How well do first-principles methods describe luzonite (Cu3AsS4)?

Lattice constant a
- experiment: 5.289 Å (luzonite)
- experiment: 5.29 Å (single crystal, single-crystal X-ray diffraction)
- calculated, r2SCAN: 5.259 Å
- calculated, PBEsol: 5.227 Å

Lattice constant c
- experiment: 10.44 Å
- experiment: 10.438 Å (single crystal, single-crystal X-ray diffraction)
- experiment: 10.465 Å (famatinite)
- calculated, PBEsol: 10.41 Å
- calculated, r2SCAN: 10.48 Å

Band gap
- experiment: 1.2 eV
- calculated, BEEF-vdW: 0.00 eV
- calculated, LDA: 0.00 eV
- calculated, HSE06+D3: 1.21 eV
- calculated, an optimally tuned hybrid with spin-orbit coupling: 1.15 eV
- calculated, optB88-vdW: 0.00 eV
- calculated, r2SCANh: 0.80 eV
- calculated, PBEsol: 0.00 eV
- calculated, PBE: 0.00 eV
- calculated, HSE06: 0.73 eV
- calculated, revTPSS: 0.00 eV
- calculated, r2SCAN: 0.00 eV
- calculated, r2SCAN+rVV10: 0.00 eV
- calculated, HSE06 with spin-orbit coupling: 0.70 eV
- calculated, SCAN+rVV10: 0.00 eV

Density
- experiment: 4.478 g/cm³ (luzonite, 299 K, X-ray diffraction)
- experiment: 4.4 g/cm³ (luzonite)
- experiment: 4.38 g/cm³ (tetragonal, natural mineral, minor Sb)
- calculated, PBE: 4.36 g/cm³
- calculated, HSE06: 4.43 g/cm³
- calculated, r2SCANh: 4.52 g/cm³
- calculated, HSE06+D3: 4.64 g/cm³
- calculated, r2SCAN: 4.51 g/cm³
- calculated, PBEsol: 4.598 g/cm³
- calculated, r2SCAN+rVV10: 4.57 g/cm³
- calculated, HSEsol: 4.61 g/cm³